Hf2TaN4 in No. 139 by r2SCAN => volume 12.1 Å³/atom
Na2BeB2O5 in No. 5 by r2SCAN => volume 11.3 Å³/atom; vs experiment: Na2BeB2O5 (C2/c): volume = 10.51 Å³/atom (293 K, diffraction)
ordered Hg0.5Cd0.5Te in No. 72 by r²SCAN+rVV10 => volume 32.6 Å³/atom
KSrPd3Au in No. 160 by r2SCAN => volume 20.6 Å³/atom
FePd5CuIn in No. 123 by r2SCAN => volume 14.8 Å³/atom
AgAlSiSe4 in No. 82 by r2SCAN => volume 25.5 Å³/atom
MgInSb in No. 216 by r2SCAN => volume 27.9 Å³/atom
BiPdTe in No. 164 by r²SCAN+rVV10 => volume 25.5 Å³/atom
LiCaCuZn3 in No. 187 by r2SCAN => volume 16.7 Å³/atom
CaBN in No. 12 by r2SCAN => volume 13.6 Å³/atom
LiYS2 in P-3m1 by r2SCAN => volume 20.8 Å³/atom
cesium hydroxide in No. 160 by r2SCAN => volume 21.2 Å³/atom
BaTc4P2 in No. 65 by r2SCAN => volume 18.7 Å³/atom
Rb2(N3)Br in No. 139 by r2SCAN => volume 24.6 Å³/atom
HgCrO4 in P21/c by r²SCAN+rVV10 => volume 13.8 Å³/atom
GeP4Br4 in No. 216 by r²SCAN+rVV10 => volume 34.6 Å³/atom
Zn3Te in No. 123 by r²SCAN+rVV10 => volume 20.6 Å³/atom
Gd2NpO6 in No. 71 by r2SCAN => volume 12.9 Å³/atom
rock-salt erbium monosulfide by r2SCAN => volume 20.1 Å³/atom; vs experiment: volume = 20.15 Å³/atom (diffraction)
TlIn(OH)4 in C2 by PBEsol => volume 11.6 Å³/atom
iridium ditelluride in No. 12 by r2SCAN => volume 24.3 Å³/atom; vs experiment: IrTe2 (C2): volume = 23.77 Å³/atom (100 K, diffraction)
LuAl3O6 in No. 146 by r2SCAN => volume 9.5 Å³/atom
indium(I) tetrafluoroborate in No. 215 by r²SCAN+rVV10 => volume 16.6 Å³/atom; vs experiment: InBF4 (Pnma): volume = 16.09 Å³/atom (diffraction)
Zr5NiIn2 in No. 140 by r²SCAN+rVV10 => volume 21.1 Å³/atom
Sr6ZnH12Br2 in P-3 by r2SCAN => volume 15.2 Å³/atom
antiperovskite Nd3InN by r²SCAN+rVV10 => volume 25.2 Å³/atom; vs experiment: volume = 24.70 Å³/atom (diffraction)
Cs2Re2S5 in No. 167 by r²SCAN+rVV10 => volume 28.7 Å³/atom; vs experiment: volume = 29.16 Å³/atom (diffraction)
LaIr2Si2 in I4/mmm by PBEsol => volume 17.2 Å³/atom; vs experiment: volume = 17.18 Å³/atom (diffraction)
calcium bromide chloride in No. 29 by r²SCAN+rVV10 => volume 27.4 Å³/atom
CaBiO2Br in No. 107 by r2SCAN => volume 19.8 Å³/atom
CsGa7 in No. 166 by r2SCAN => volume 23.0 Å³/atom; vs experiment: volume = 22.97 Å³/atom (diffraction)
sodium metasilicate in No. 36 by HSE06 => volume 12.9 Å³/atom; vs experiment: volume = 12.58 Å³/atom (diffraction)